Within r²SCAN, ThZrO4 (12-1) (C2/c, monoclinic) is found to have an ionization potential of 6.40 eV.
Within r2SCAN+rVV10, Cd2ScIn5O10F2 (I2_12_12_1, orthorhombic) is found to have a compression modulus of 154 GPa.
ZrNi2Si2 (I4/mmm) was studied in r²SCAN, where its V/N equals 13.6 Å³ per atom. When ZrNi2Si2 (I4/mmm) is measured, the volume is 13.61 Å³/atom (diffraction).
Ni2Al3Si (I4/mmm, tetragonal) was studied in r²SCAN, where its V/N equals 15.0 Å³ per atom.
Ba2AgAsSe (P63/mmc) was studied in G0W0 with spin-orbit coupling, where its calculated bandgap equals 1.15 eV.
CdZn3P8 (C2) was studied in HSE, where its calculated bandgap equals 1.98 eV.
KYMgGe2Se6 (P312, trigonal) was studied in HSE, where its calculated bandgap equals 2.74 eV.
Within r2SCAN+rVV10, InGa2AlO6 (Pna2_1, orthorhombic) is found to have a calculated bandgap of 3.11 eV.
Within r²SCAN, LiMnS2 (C2/m, monoclinic) is found to have a V/N of 16.2 Å³ per atom.
The (111) surface of KBa4LaIn4O12 (Cmmm) was studied in r²SCAN, where its surface energy per unit area equals 0.81 J/m2.
Y6PtCu23Zn6 (10-10) (P3m1, trigonal) was studied in GGA-PBEsol, where its surface energy per unit area equals 1.65 J/m2.
Within RPBE, MnPd4In (211) (P2/m, monoclinic) is found to have an O adsorption energy (RPBE) of 0.74 eV.
Gd10Lu3Sc3O24 (P-1, triclinic) was studied in r²SCAN, where its modulus of rigidity (G) equals 63 GPa and its Young's modulus equals 165 GPa.
The (010) surface of Re5PtB (Cmcm) was studied in r²SCAN, where its surface energy per unit area equals 2.87 J/m2.
HgTiO3 (C2/m, monoclinic) was studied in HSEsol, where its formation energy from the elements equals -2.09 eV/atom.
Within r²SCAN, ThPt5Al (P4/mmm, tetragonal) is found to have a volumetric mass density of 16.57 g/cm3, a formation energy with respect to competing phases of 35 meV per atom, a cohesive energy per atom of 6.41 eV/atom and an electronic density of states at the Fermi level N(E_F) of 0.19 per eV per atom.